First-principles data

* Sr2ZnN2 (I4/mmm): r2SCAN+rVV10 density 4.76 g/cm³, energy above competing phases -146 meV/atom, cohesive energy 3.80 eV/atom
* akimotoite (MgSiO3) (R-3): DFT-r2SCAN density 3.81 g/cm³, energy above competing phases 109 meV/atom, cohesive energy 5.94 eV/atom [experiment: density 3.81 g/cm³ (ilmenite type, from unit cell)]
* ZrTaNi6 (P-6m2): phonons alone in r2SCAN, at 300 K mean free path of electrons at 300 K in r2SCAN 11.6 nm
* CsGeCl3 (Cmc2_1): r2SCAN+rVV10 formation energy -1.6 eV per atom
* LiCl3·2H2O (P2/m): DFT-r2SCAN electronic permittivity 2.95
* Bi2Te3 (R-3m): DFT-PBE formation energy -0.2 eV per atom [experiment: formation enthalpy -77.4 kJ/mol, or -0.16 eV/atom (298 K)]
* ScFeGe (P-62m): DFT-r2SCAN net magnetic moment 0.0 μB per atom
* Pd2ZnH2 (I4/mmm): DFT-r2SCAN net magnetic moment 0.0 μB per atom
* tetragonal LiYO2: DFT-PBE mean electron effective mass 0.49 electron masses
* Zn(IO3)(NO3) (P3): r2SCAN+rVV10 formation energy -0.6 eV per atom
* Rb (P6_3/mmc): DFT-r2SCAN density 1.49 g/cm³, cohesive energy 0.75 eV/atom, states at Fermi level 0.874 per eV per atom [experiment: Rb (Im-3m): density 1.533 g/cm³ (293 K, X-ray), cohesive energy 82 kJ/mol (sublimation energy)]
* ScZrPS (P4/mmm): DFT-r2SCAN density 4.55 g/cm³, energy above competing phases 64 meV/atom, cohesive energy 5.79 eV/atom, states at Fermi level 0.48 per eV per atom
* Li12BaSn (Fm-3c): DFT-r2SCAN formation energy -0.1 eV per atom
* NaHSe (P21/m): rev-vdW-DF2 density 2.96 g/cm³, energy above competing phases -14 meV/atom
* Li2TiS3 (C2/c): DFT-HSE06 calculated least direct gap 1.38 eV
* CsPd5TlTe2 (P4/mmm): r2SCAN+rVV10 formation energy -0.4 eV per atom
* MgIn2Se4 (R-3m): a calculation of effective masses (r2SCAN on HSE06+D3's structure, without spin-orbit coupling) (remark: or more) hole mass in the heaviest direction 50 mₑ
* Mg3NiPt2Sn3 (I-4m2): r2SCAN, from the optical spectrum plasma energy of the free electrons 6.36 eV
* CaPd2Al2 (I4/mmm): DFT-PBEsol volume 19 Å³ per atom
* ScBr3Cl6 (R-3): r2SCAN+rVV10 volume 31 Å³ per atom
* LiIrO3 (R3c), wavelength: 633, thickness: 200: DFT-PBEsol least plasma energy over polarisations 3.02 eV, ratio of the second-greatest to the greatest of the three principal plasma energies 1, width of the clear window above the lowest plasmon 0.00 eV, reflectance at 633 nm 11 %, plasmonic quality −ε1/ε2 at 633 nm 0.00, lightness L* 48
* gamma-Ge3N4: G0W0 from r2SCAN least direct gap by G0W0 from r2SCAN 3.66 eV, excess of the least direct gap over the band gap by G0W0 from r2SCAN 0.07 eV
* Li2ZrTeO6 (R3): DFT-HSE06 calculated least direct gap 5.27 eV
* ilmenite NiTiO3 (R-3): r2SCAN+U volume 10 Å³ per atom [experiment: volume 10.11 Å³/atom (diffraction)]